* Ga₂SeTe (space group R3m), nanosheet, 1 ML: PBEsol+D3 (remark: doubtful) electron affinity (EA) 4.05 eV
* rock salt InN: DFT-r2SCAN V/N 12.7 Å³/atom; vs expt.: InN (P63mc): volume = 15.39 Å³/atom (diffraction)
* Hf₂SSeTe₂ (space group Cm), Cl_S center (site 2 of 2), sublattice concentration 1/4: PBE+D3(BJ) electronic DOS in a window of about ±0.4 eV centered on the Fermi energy 0.240 states/eV per atom
* TiVSi4 (space group Amm2): MACE-MPA-0 (machine-learned potential) lowest ω_opt(Γ) (< 0 if imaginary) 150.0 cm^-1